Simulation summary

Calculations on AlGa₃Sb₄ (aluminum gallium antimonide) in P3m1, #156 (6 GPa) with r2SCAN0 yield a computed bandgap energy of 1.92 eV.
With PBE+U, we obtain for HfTi2VO8 in Cm (+3% biaxial strain in the (001) plane, other dimensions held) a largest on-site spin moment of 1.079 Bohr magnetons.
Calculations on SnO in Cmce with DFT-LDA (remark: doubtful: it includes the strain energy of another functional's geometry) yield a formation energy of -1.44 eV atom⁻¹. In experiments on SnO (P4/nmm), the formation enthalpy is -68.4 kcal/mol (single crystal, 298 K).
With PBE+U, we obtain for NaScVO₄ (sodium scandium vanadium oxide) in Pmc2₁, #26 a formation energy of -2.93 eV atom⁻¹.
With DFT (PBEsol), we obtain for Ni₄SiGe₃ in Pm, #6 (under biaxial strain of -1.5% in the (010) plane) an average volume per atom of 12.7 Å³ per atom.
Calculations on the In-Cu-Sn compound In₂CuSn in C2/m, #12 with PBEsol+D3(BJ) yield a near-Fermi-level density of states (DOS, window half-width ≈ 0.2 eV) of 0.380 states/eV per atom and a ⟨v_F⟩ of 11.37 10⁵ m/s.
Calculations on the Ta-Nb-Co compound TaNbCo₄ in P6̄m2, #187 (spin-restricted) with LAK (remark: doubtful: it includes the strain energy of another functional's geometry) yield an E − E(FM start) of 381.9 meV per Co atom.
With RPBE, we obtain for PbTiO3 in Amm2 (on the lattice of BaTiO3) (remark: doubtful) an electron effective mass m* of 1.22 m_e.
With DFT (PBE), we obtain for Cs₃Cl₂Br in P6̄m2, #187 a G_VRH of 5.03 GPa, a Hill Young's modulus E_H of 13.14 GPa, an elastic modulus C11 of 15.95 GPa, an elastic modulus C12 of 8.80 GPa and an elastic modulus C13 of 7.20 GPa.
Calculations on a 2D sheet of nickel phosphorus trisulfide (biaxial strain ε_∥ = +3%) with DFT-LDA (remark: doubtful) yield a vacuum work function of 5.36 eV.
Calculations on LiPSe₂ in Cc, #9 with PET-OMat-S (machine-learned potential) yield a formation energy of -0.52 eV atom⁻¹.
Calculations on rock-salt NaF in Fm-3m (at 9 GPa) with MACE-MPA-0 (machine-learned potential) yield an average volume per atom of 11.1 Å³ per atom. In experiments on NaF (Fm-3m) at ambient pressure, the volume is 12.49 Å³/atom (341 K, diffraction).
Calculations on Nb3WPt4Si4 in Pm with vdW-DF yield a near-Fermi-level density of states (DOS, window half-width ≈ 0.4 eV) of 0.565 states/eV per atom.
Calculations on Li₂TiMoO₆ (lithium titanium molybdenum oxide) in R3̄, #148 with PBE+U yield a harmonic average of the effective mass of holes over crystal directions of 1.743 m_e.
With PET-MAD-S 1.6 (machine-learned potential), we obtain for HfTaN₂ (hafnium tantalum nitride) in P4/nmm, #129 a formation energy of -1.47 eV atom⁻¹.
Calculations on La₂YLuO₆ (lanthanum yttrium lutetium oxide) in P3m1, #156 (+0.5% uniaxial strain parallel to [0001]) with HSE06@PBE yield a computed bandgap energy of 6.00 eV.
With PBE+D3(BJ), we obtain for ScSbTe₃ in P3m1, #156 an electron effective mass m* of 1.56 m_e.
With PET-OMAD-S (machine-learned potential), we obtain for SbTe4 in P4/mcc (remark: without LO-TO splitting) a highest phonon wavenumber at q = 0 (without LO–TO splitting) of 152 cm^-1.
With DFT (PBEsol), we obtain for BST50 in P4mm, #99 (under biaxial strain of -1.5% in the (001) plane) a low-frequency dielectric constant of 91.3. As measured, unstrained Ba0.5Sr0.5TiO3 (alloy, cubic, Pm-3m) has a static permittivity of 1182 (ceramic, 298 K, at 1 kHz, grain size 0.28 um, loss tangent 1.31).
With rev-vdW-DF2, we obtain for GeBi₂Sb₂Te₇ in P3̄m1, #164 (under biaxial strain of -1.2% in the (0001) plane) a harmonic average of the effective mass of holes over crystal directions of 0.049 m_e, a ΔE vs. the undeformed cell of 2.250 meV atom⁻¹ and a half-trace of the in-plane stress tensor (compression negative) of -0.861 GPa.
With DFT (PBEsol), we obtain for ZrCdCSe in P3m1, #156 an average volume per atom of 21.8 Å³ per atom.
With PET-MAD-S 1.6 (machine-learned potential), we obtain for NbTiGe₂Si₂ in C2, #5 (+1% uniaxial strain parallel to [100]) a ΔE vs. the undeformed cell of 1.059 meV atom⁻¹ and a uniaxial stress (+ tensile, − compressive) of 2.231 GPa.
Calculations on Rb₂InCuCl₆ (rubidium indium copper chloride) in Fm3̄m, #225 (biaxially strained by +2.4% in the (001) plane, cell otherwise fixed) with DFT (PBEsol) yield a computed bandgap energy of 0.23 eV.
Calculations on In₄P₃As in Amm2, #38 with PET-OMat-S (machine-learned potential) yield an average volume per atom of 27.2 Å³ per atom.